With r²SCAN, we obtain for CsF (space group #221) (on the lattice of TlF) a calculated bandgap of 6.7 eV. Experiment gives unstrained CsF (Fm-3m) a band gap of 9.9 eV.